Crystal, Space group, System, experiment, Theory, Remark, Result
ordered SnPbSe0.5S1.5, "I4/mmm, #139", -, -, PET-OMAD-S (machine-learned potential), -, compression modulus 54 GPa
Ti2RuAl, "P4/mmm, #123", -, -, SCAN, -, DOS within ~0.2 eV of EF 0.853 states/eV per atom; average Fermi velocity 2.443 10⁵ m/s
Ga13Ge2, "R-3m, #166", "chlorine on the gallium site (ClGa) (next to 2 Ge), substituted fraction x = 1/26", -, WC, doubtful: it includes the strain energy of another functional's geometry, substitution energy -1.11 eV
ordered Hf0.25Zr0.5Ti0.25S2, "C222, #21", -, -, WC, -, ΔEf -1.49 eV per atom
CuGaS2, Pmn21, "(100) surface, 7.5 Å film", -, r²SCAN+D3(BJ)-ATM, -, E_vac − E_VBM 5.48 eV
Ti3Co3GeSi2, P-62m, "As substituting for Si, 16.7% As", -, LDA, -, lattice constant a 5.937 angstrom; unit-cell parameter c 3.695 angstrom; mean distance between the dopant and its 9 nearest neighbours 2.487 angstrom; atomic volume change ΔΩ/Ω0 0.409 %
ordered Ga0.625Al0.375Se, "P3m1, #156", "cadmium on the aluminum site (CdAl) (site 2 of 3), Cd doping level: 16.7%", -, r²SCAN+D3(BJ), doubtful, total magnetization of the cell 0.167 μB; highest spin moment of any atom 0.035 μB
ScGa3O6, "R3, #146", -, -, LDA, -, electron effective mass m* 0.33 m_e
Ba5Si3, P4/ncc, -, "formation enthalpy = -339 kJ/mol (give or take 0.054, by Knudsen effusion)", r²SCAN+SOC, doubtful: it includes the strain energy of another functional's geometry, ΔEf -0.46 eV per atom
FeNiB2(010) slab, "P21/m, #11", 7.5-Å-thick slab, -, LDA, doubtful, E_vac − E_VBM 5.49 eV
AgCu2AuSn2, "I4mm, #107", -, -, SevenNet-0 (machine-learned potential), -, cell volume per atom 18.8 Å3/atom
pyrochlore La2Hf2O7, -, -, -, revPBE, doubtful, hole effective mass mh* harmonically averaged over directions 0.760 m_e
baddeleyite (ZrO2), -, "(001) surface plane, 7.8-Å-thick slab", "ZrO2 (monoclinic, P21/c): mean surface energy = 1.9 J/m² (surface enthalpy, derived from calorimetric data)", GGA-PBE, doubtful: it includes the strain energy of another functional's geometry, surface energy σ 1.21 J/m2
CoNiAl2, "Imm2, #44", "neutral vacant cobalt site (VCo) (site 1 of 3), 24-atom supercell", -, LAK, -, DOS within ~0.4 eV of EF 0.350 states/eV per atom; electron spin polarization in an energy window around EF 1.38 %; total magnetization of the cell 4.885 μB; highest spin moment of any atom 1.243 μB
K4ZnCSe, "R3m, #160", -, -, GGA-PBE, -, lattice constant a 5.535 angstrom; unit-cell parameter c 25.39 angstrom; mass density 2.312 g/cc; avg. NN distance rNN 2.700 angstrom; minimum nearest-neighbour distance 1.847 angstrom
YBi2O4Cl, "P4/mmm, #123", "iodine on the chlorine site (ICl), substituted fraction x = 1/4", -, r²SCAN, -, lattice constant a 3.878 angstrom; unit-cell parameter c 9.181 angstrom; mean distance between the dopant and its 20 nearest neighbours 3.660 angstrom; atomic volume change ΔΩ/Ω0 3.062 %
cubic GaP(110) slab, -, 17.3-Å-thick slab, -, GGA-PBEsol, -, avg. NN distance rNN 2.342 angstrom; geometric slab thickness excluding atomic radii 15.80 angstrom; minimum nearest-neighbour distance 2.318 angstrom
PbSnBr4, "C2/m, #12", -, -, LDA, doubtful, hole effective mass mh* harmonically averaged over directions 2.023 m_e
BaCl2(10-10) slab, "P-62m, #189", 20.8-Å-thick slab, -, GGA-PBE, -, E_vac − E_VBM 6.83 eV
InCu3O2, "R-3m, #166", "neutral vacant indium site (VIn), 24-atom cell, μi = μi(pure element)", -, PBE+rVV10L, doubtful: it includes the strain energy of another functional's geometry, energy of formation 0.44 eV
Na4AgCl5, Immm, "(100) surface, 8.0 Å film", -, PET-OMat-S (machine-learned potential), -, surface energy σ 0.29 J/m2
SrCa3O4, C2/m, "(010) surface, 6.9 Å film", -, PBE+D3, doubtful: it includes the strain energy of another functional's geometry, surface energy σ 1.61 J/m2
rhombohedral K2Sn2O3, "R-3m, #166", -, volume = 21.28 Å³/atom (diffraction), SevenNet-0 (machine-learned potential), -, cell volume per atom 22.6 Å3/atom
TaWSe4, "P-6m2, #187", -, -, vdW-DF2, -, DOS within ~0.4 eV of EF 0.373 states/eV per atom
CdHg2Te3, P3m1, "(11-20) surface, 4.6 Å film", -, LDA, -, conduction band minimum below the vacuum level 3.69 eV
MnP-type NiSi, Pnma, "(001) surface, 8.3 Å film", -, GGA-PBE, doubtful: it includes the strain energy of another functional's geometry, surface energy σ 1.89 J/m2
AlGaH6, Imma, -, -, r²SCAN, -, ΔEf 0.09 eV per atom
CdCrTe2(010) slab, "R3m, #160", 4.5-Å-thick slab, -, GGA-PBEsol, -, E_vac − E_VBM 4.18 eV
half-Heusler TaFeSb, F-43m, "(110) surface, 10.5 Å film", -, GGA-PBE, doubtful, E_vac − EF 4.16 eV
B1 NbC, -, -, "formation enthalpy = -33.7 kcal/mol (B1, 298 K)", GGA-PBEsol, -, ΔEf -0.64 eV per atom
WSiGe, "Cmmm, #65", "arsenic on the silicon site (AsSi), substituted fraction x = 1/12", -, PET-OMat-S (machine-learned potential), -, substitution energy 0.90 eV
Ba2Ni5Ge4(100) slab, "C2/m, #12", 5.4-Å-thick slab, -, r²SCAN, doubtful: it includes the strain energy of another functional's geometry, surface energy σ 1.09 J/m2